{"formula": "CaCo3CuB", "sg": "P6/mmm, no. 191", "xc": "SevenNet-0 (machine-learned potential)", "average volume per atom [Å³/atom]": 12.8}
{"formula": "Ba2Ag4CuGe3", "sg": "P-4m2", "case": "+1.5% biaxial strain in the (001) plane, other dimensions held", "xc": "DFT-PBEsol", "remark": "doubtful", "DOS near EF (about ±0.2 eV) [states/eV per atom]": 0.419}
{"formula": "FePdNi", "sg": "Amm2, no. 38", "xc": "DFT-PBEsol", "cell parameter a [Å]": 3.706, "b-axis lattice constant [Å]": 3.615, "cell parameter along the c axis [Å]": 10.97, "calculated density [g cm⁻³]": 9.984, "average distance from each atom to its closest neighbor [Å]": 2.525, "minimum pair distance r_min around Pd sites [Å]": 2.546}
{"formula": "C10H10Fe", "sg": "P21/c", "case": "at 2 GPa", "xc": "rVV10", "wavenumber of the lowest-lying optical phonon at the Brillouin zone centre (negative if imaginary) [1/cm]": 60.40}
{"formula": "SrAgTeI", "sg": "P4/nmm, no. 129", "xc": "TPSS", "ΔEf [eV atom⁻¹]": -1.02}
{"formula": "WCoNi6", "sg": "Fmmm, no. 69", "xc": "EAM (force field)", "wavenumber of the lowest-lying optical phonon at the Brillouin zone centre (negative if imaginary) [1/cm]": 73.17}
{"formula": "C10F22", "sg": "P-1, no. 2", "xc": "r2SCAN+D3(BJ)", "conduction-band effective mass [m_0]": 2.75}
{"formula": "Hf2NbMo3", "sg": "R-3m", "case": "+1% biaxial strain in the (0001) plane", "xc": "DFT-r2SCAN", "strain perpendicular to the (0001) plane [%]": -0.913}
{"formula": "Ni2AuIn", "sg": "F-43m, no. 216", "xc": "DFT-PBEsol", "average volume per atom [Å³/atom]": 14.5}
{"formula": "W2SnS6", "sg": "P3m1, no. 156", "xc": "r2SCAN+D3(BJ)", "remark": "doubtful: the gap is so narrow that the bands may be crossed or inverted", "calculated band gap [eV]": 0.03}
{"formula": "Rh3Ni", "sg": "P6_3/mmc, no. 194", "xc": "PBEsol+DMFT", "largest paramagnetic-state d-shell local moment at long times [μ_B]": 0.311, "largest unscreened (instantaneous) d-shell local moment [μ_B]": 1.304, "m*/m_band": 1.491}
{"formula": "ordered Zr1.5Ti1.5Sn", "sg": "P-6m2, no. 187", "xc": "DFT-PBEsol", "calculated band gap [eV]": 0.00}
{"formula": "Pb4SSeTe2", "sg": "I4/mmm, no. 139", "xc": "DFT (LDA)", "remark": "doubtful: it includes the strain energy of another functional's geometry", "relative energy E_rel (reference: P4/mmm ordering) [meV atom⁻¹]": -14.93}
{"formula": "YMn6Sn4Ge2", "sg": "P6/mmm, no. 191", "xc": "DFT-PBE", "total magnetic moment per atom [Bohr magnetons per atom]": 0.98, "observed": "saturation moment per atom 0.9846 μB (hexagonal, Ge on 2c, single crystal, 1.8 K, DC magnetization)"}
{"formula": "Na2InAlTe4", "sg": "I-4, no. 82", "xc": "DFT-PBEsol", "conduction-band effective mass [m_0]": 0.21}
{"formula": "Mn2Ag3", "sg": "I4/mmm", "xc": "BEEF-vdW", "remark": "not the ground state", "DOS near EF (about ±0.2 eV) [states/eV per atom]": 0.544, "spin polarisation in the vicinity of the Fermi level [%]": -43.95, "highest spin magnetic moment among all atomic sites [μ_B]": 3.969}
{"formula": "Ba2YZrO6", "sg": "C2/m, no. 12", "case": "(010) in-plane biaxial strain of +1.5%", "xc": "DFT-PBEsol", "average volume per atom [Å³/atom]": 15.8}
{"formula": "Cd6InSb", "sg": "I4/mmm, no. 139", "xc": "SevenNet-0 (machine-learned potential)", "C11 [GPa]": 37.35, "C12 [GPa]": 31.05, "C13 [GPa]": 33.87, "C33 [GPa]": 70.94, "C44 [GPa]": -5.51}
{"formula": "Zr3HfSe2Te6", "sg": "P2/m, no. 10", "case": "(010) in-plane biaxial strain of -2.4%", "xc": "rev-vdW-DF2", "DOS near EF (about ±0.4 eV) [states/eV per atom]": 0.314, "strain energy [meV atom⁻¹]": 7.577, "average of the two in-plane principal stresses (tension taken as positive) [GPa]": -1.865}
{"formula": "Ta3Pb", "sg": "I-42m, no. 121", "xc": "DFT-r2SCAN", "Debye temperature from elastic constants [K]": 214.8}
{"formula": "In5Al3As5Sb3", "sg": "R3m, no. 160", "xc": "PET-OMAD-S (machine-learned potential)", "wavenumber of the lowest-lying optical phonon at the Brillouin zone centre (negative if imaginary) [1/cm]": 21.01}
{"formula": "SrCa3MgIn3", "sg": "R-3m, no. 166", "case": "ordering with R-3m symmetry, 25% of pairs unlike", "xc": "DFT-PBEsol", "ΔEf [eV atom⁻¹]": -0.41}
{"formula": "Ga2As2Se3Te3", "sg": "P2/m, no. 10", "case": "uniaxial [010] strain of +1%, laterally clamped", "xc": "DFT-HSE06", "calculated band gap [eV]": 0.00}
{"formula": "MgP4O8", "sg": "P-1, no. 2", "xc": "DFT-r2SCAN", "optical reflectance for 589 nm light [%]": 11.65, "refractive index n (λ = 589 nm)": 2.036, "k at 589 nm": 0.029, "refractive index n (λ = 193 nm)": 2.005, "k at 193 nm": 0.803}